compound	symmetry	system	measured	method	remark	result
Zr2Pt2Se5Te3	Pm	+1.6% uniaxial strain along [100], other dimensions held	-	OFR2	-	calculated VBM–CBM gap 0.00 eV
ordered Sb2Se0.5Te2.5	#44	P = 1.5 GPa	-	DFT (PBEsol)	-	average volume per atom 28.9 Å^3/atom
MoS6SnTi	#146	-	-	BEEF-vdW	-	average volume per atom 23.2 Å^3/atom
anatase (O2Ti)	-	shear strain of +2.25% between the [001] and [100] directions	unstrained O2Ti (anatase, I41/amd): hole mass = 0.8 m_e (298 K)	GLLB-SC	-	harmonic mean of the directional hole effective masses 1.872 m₀
C15H10O2	#2	-	volume = 9.78 Å³/atom (296 K, diffraction)	r²SCAN+D3(BJ)-ATM	-	average volume per atom 9.4 Å^3/atom
AsScTe	#129	-	-	DFT (PBEsol)	-	lowest q = 0 optical phonon frequency ν_opt (minus sign if imaginary) 70.45 cm-1
Ba2O6RuSc	#225	-	-	hybrid DFT (HSE06)	not the ground state	net magnetic moment μ 0.30 μB per atom
Al2WZn	#25	-	-	DFT (PBEsol)	-	average DOS within approximately ±0.2 eV of the Fermi level 0.424 states/eV per atom; Fermi velocity averaged over the Fermi surface 4.675 10⁵ m/s; energy difference ΔE with respect to the I4/mmm phase 104.5 meV/atom